Calculated properties

Sc8CoCu2 (C2/m, No. 12) by r2SCAN → net spin moment 0.07 μ_B/atom
Cu4SnP10 (R3m, No. 160) by r2SCAN → calculated E_gap 0.60 eV
CuCd24Zn7O32 (Cm, No. 8) by HSE06 → calculated E_gap 1.19 eV
InGa2AlO6 (C2/c, No. 15), S_{i} defect by the study of a defect (r2SCAN, against HSE06's band edges) → E_f(defect) at E_F = (E_V + E_C)/2 for the most favorable chemical potentials 4.25 eV, energy to form the interstitial from its elemental reservoir at a mid-gap Fermi level 4.11 eV
1T-CrTe2 (P-3m1, No. 164) by r2SCAN+U+rVV10 → maximum atomic magnetic moment μ_max 3.27 Bohr magnetons, magnetization 0.00 T, abs(P(E_F)) 0.00 %, magnetic energy difference ΔE = E_other − E_FM (lowest-energy other order) -21 meV per magnetic atom [observed: saturation moment per atom 0.7 μB (magnetisation)]
ScAu4 (I4/m, No. 87), dilute Cu dopant by r2SCAN → ΔH_sol(Cu) 0.27 eV, dissolution energy of copper at saturation 0.27 eV, volume change per Cu solute atom -4.7 Å^3, heat of solution at saturation minus that from the element 0.01 eV
Ni6ZnGa8 (R-3) by r2SCAN → bulk modulus 143 GPa
Ni5SiB (P4/nbm, No. 125) by r2SCAN → net spin moment 0.00 μ_B/atom
Sr3GaO (Pm-3m, No. 221) by r2SCAN → G 30 GPa, Young's modulus E 73 GPa
ScPtSi (Pnma, No. 62) by r2SCAN+rVV10 → theoretical density 9.03 g cm⁻³, energy above the lowest-energy combination of other phases -55 meV per atom, cohesive energy of the solid 6.32 eV per atom, density of states at the Fermi energy 0.35 per eV per atom
RhBiSb (P21/c, No. 14) by r2SCAN → theoretical density 10.20 g cm⁻³, energy above the lowest-energy combination of other phases -11 meV per atom, cohesive energy of the solid 3.78 eV per atom, density of states at the Fermi energy 0.09 per eV per atom
SrLu2O4 (Pnma, No. 62) by r2SCAN (on a learned potential's structures, which DFT didn't relax again where its forces were small, with any size correction from that potential's own relaxations) → E_m (Cu_i, lowest-barrier path) 0.567 eV
MgMo2O4 (Fd-3m, No. 227) by r2SCAN+U → surface V_O formation energy 4.66 eV
LiBa3Mg (Cmcm, No. 63) by PBEsol → E_f 0.00 eV per atom
Nb2PdBe3 (P63/mmc, No. 194) by r2SCAN → volume 12.6 Å³/atom
ordered In0.5Al0.5O (Pna21, No. 33) by r2SCAN → volume 14.4 Å³/atom
Na2Y(CO3)F3 (Pbca, No. 61) by r2SCAN+rVV10 → G 31 GPa, Young's modulus E 82 GPa
Ti2Mn3Ge (P63/mmc, No. 194), (21-30) face by r2SCAN → E_vac − E_F 3.87 eV
BaPd5As2 (Immm, No. 71) by RPBE (remark: on (110)) → electrochemical double layer capacitance per unit area at the RPBE level 13.1 μF/cm², E_pzc from RPBE -1.27 V
ZrNiSi (Pnma, No. 62) by r2SCAN+rVV10 → net spin moment 0.00 μ_B/atom
Na2ZnPtO4 (P2/m, No. 10) by HSE06 → E_f -1.25 eV per atom
Mn(IO3)2 (P21, No. 4) by HSE06 → volume 16.1 Å³/atom
NdPdP (P63/mmc, No. 194), F_{i} defect by r2SCAN (remark: 4f moments left out) → F binding energy (one added atom) 3.60 eV, volume occupied by a single inserted F atom 7.7 Å^3, difference in total cell magnetic moment (with minus without one interstitial F atom) 0.00 Bohr magnetons
SbB3O6 (C2, No. 5) by TASK → TASK-calculated energy separation between the lowest direct gap and the fundamental gap 0.37 eV